How well do first-principles methods describe PdCaF6 (R-3)?

### Lattice constant a
| source | value | notes |
|---|---|---|
| PBEsol | 5.224 Å | calculated |
| r2SCAN | 5.183 Å | calculated |
| measured | 5.19 Å | LiSbF6 type |

### Density
| source | value | notes |
|---|---|---|
| PBE0 | 3.45 g/cm³ | calculated |
| r2SCAN+rVV10 | 3.98 g/cm³ | calculated |
| PBEsol | 3.775 g/cm³ | calculated |
| HSE06 | 3.43 g/cm³ | calculated |
| r2SCAN+U | 3.8 g/cm³ | calculated |
| r2SCAN | 3.8 g/cm³ | calculated |
| PBE | 3.425 g/cm³ | calculated |
| measured | 3.81 g/cm³ | LiSbF6 type, X-ray |
| measured | 3.8 g/cm³ | LiSbF6 type, direct density measurement |

### Volume
| source | value | notes |
|---|---|---|
| optB88-vdW | 13.86 Å³/atom | calculated |
| r2SCAN+rVV10 | 13.6 Å³/atom | calculated |
| PBEsol | 14.32 Å³/atom | calculated |
| RPBE | 14.92 Å³/atom | calculated |
| MACE-MPA-0 (machine-learned potential) | 16.31 Å³/atom | calculated |
| PW91 | 15.49 Å³/atom | calculated |
| r2SCAN | 14.21 Å³/atom | calculated |
| PBE0 | 15.69 Å³/atom | calculated |
| r2SCAN+U | 14.22 Å³/atom | calculated |
| LDA | 13 Å³/atom | calculated |
| HSE06 | 15.75 Å³/atom | calculated |
| PET-OMAD-S (machine-learned potential) | 14.77 Å³/atom | calculated |
| measured | 14.18 Å³/atom | diffraction |

### Lattice constant c
| source | value | notes |
|---|---|---|
| PBE | 14.63 Å | calculated |
| PBEsol | 14.54 Å | calculated |
| r2SCAN | 14.66 Å | calculated |
| measured | 14.59 Å | - |